Computed values

Formula; Symmetry; Case; Functional; Remark; Result; measured
AgAlSSe(0 1 0); #9; 8.3 Å slab; DFT (PBE); -; surface formation energy 0.35 J/m^2; -
PdPtS₂(1 0 0); #10; 15.3 Å slab; DFT (PBEsol); -; ionisation energy 5.46 eV; -
PbSO3; P21/m; (010) surface, 10.8 Å film; LAK; -; electron affinity 2.92 eV; -
rocksalt yttrium(III) nitride(0 0 1); -; 9.7 Å slab; RPBE; -; theoretical band gap 0.27 eV; bulk YN (Fm-3m): band gap 1.5 eV
Mg₃H₄O₅; #164; Bi-on-Mg substitution (site 1 of 2), 1/12 substitution; r²SCAN+D3(BJ); doubtful: the result may have an error that comes from the set-up or the analysis; avg. dopant–NN distance (6 neighbors) 2.408 angstrom; -
TaWMo₂(1 1 0); #225; 9.1 Å slab; PET-OMAD-S (machine-learned potential); -; surface formation energy 3.14 J/m^2; -
rutile germanium(IV) oxide(0 0 1); #136; 8.7 Å slab; HSE06@PBE; -; theoretical band gap 2.05 eV; bulk GeO2 (rutile, P42/mnm): band gap 4.68 eV (10 K, optical absorption)
β-GaAlO₃(1 0 0); -; 11.5 Å slab; SCAN; doubtful: it includes the strain energy of another functional's geometry; surface formation energy 0.83 J/m^2; -